DFT results

formula; symmetry; case; observed; method; remark; average volume per atom [A^3/atom]
ZnSiO3 (zinc metasilicate); Imm2; -; ZnSiO3 (C2/c): volume = 11.05 Å³/atom (diffraction); rigid-ion Morse (force field); -; 9.1
NbTaSb2O10; Pm; +1.5% biaxial strain in the (100) plane; -; PBEsol; -; 14.0
Co2FeMg; Fm-3m; -; -; revPBE; -; 12.6
InAgRb2Cl6 double perovskite; Fm-3m; -1% biaxial strain in the (001) plane; -; r2SCAN; -; 27.8
ordered In0.5Al0.5O; P6_3/mmc; -; -; MACE-MPA-0 (machine-learned potential); -; 12.5
AlGa2As3; Imm2; -; -; PBEsol; -; 22.8
CdTe (cadmium(II) telluride); P6_422; -; CdTe (F-43m): volume = 34.01 Å³/atom (diffraction); PBEsol; doubtful; 30.4
In2PBi; R3m; -0.8% uniaxial strain along [11-20]; -; PET-MAD-S 1.6 (machine-learned potential); -; 31.5
As (arsenic); Pm-3m; -; As (R-3m): volume = 21.30 Å³/atom (4 K, diffraction); r2SCAN+D3(BJ); -; 19.4
fluorite HfH2; Fm-3m; -; HfH2 (I4/mmm): volume = 8.79 Å³/atom (diffraction); PBEsol; -; 8.5
Hg3SeTe2; P3m1; -2.4% uniaxial strain along [0001]; -; LDA; -; 31.7
B2 NiAl; Pm-3m; -; volume = 11.96 Å³/atom (diffraction); PBE; -; 12.1
ordered Ga0.125Al0.875N; Pm; -; -; PBE; -; 10.8
Si4CGe3; Amm2; -3% uniaxial strain along [100]; -; PBEsol; -; 18.0
InN; F-43m; at 3 GPa; InN (P63mc) at ambient pressure: volume = 15.39 Å³/atom (diffraction); PBEsol; -; 15.1
Sn4ZnS5; I4/mmm; at 4.5 GPa; -; r2SCAN+rVV10; -; 21.8
In2TlP3; P3m1; +3% uniaxial strain along [1-100]; -; PBEsol; -; 26.3
ordered Al0.5Ga1.5O3; R3; -; -; r2SCAN; -; 9.3
NbInBa4O8; C2/m; at 6 GPa; -; PBE; -; 16.1
InAlO3; R32; R32 order with 12% unlike pairs; -; SevenNet-0+D3(BJ) (machine-learned potential); -; 10.8
MnInO3; P6_3/mmc; -1.6% biaxial strain in the (0001) plane; -; PBEsol; not the ground state; 11.3
h-boron nitride; -; -3% biaxial strain in the (0001) plane; unstrained BN (P63/mmc): volume = 9.04 Å³/atom (diffraction); rev-vdW-DF2; -; 8.4
TaNbN2; Pmm2; -; -; r2SCAN; -; 10.8
Bi5SbSe6; P3m1; -; -; LDA; -; 28.0
ordered Sc0.8Ga0.2N; C2/m; +2% biaxial strain in the (100) plane; -; PET-OMat-S (machine-learned potential); -; 11.6
HfSn3O6; P4/mmm; at 2 GPa; -; MACE-MPA-0 (machine-learned potential); -; 13.8
beta-gallium(II) selenide; P6_3/mmc; -; volume = 24.24 Å³/atom (diffraction); LDA; -; 23.9
NiFeB; Fmmm; -; -; MACE-MPA-0 (machine-learned potential); -; 8.9
TiCuKN2; P-4m2; +1% biaxial strain in the (001) plane; -; PET-OMAD-S (machine-learned potential); -; 15.7
Mg3CdS4; P-43m; -1.5% biaxial strain in the (111) plane; -; PBEsol; -; 22.7
Co2CdO3; P3m1; -; -; PET-OMat-S (machine-learned potential); not the ground state; 13.7
Ge2ScGaS5; P3m1; at 2 GPa; -; LDA; -; 18.1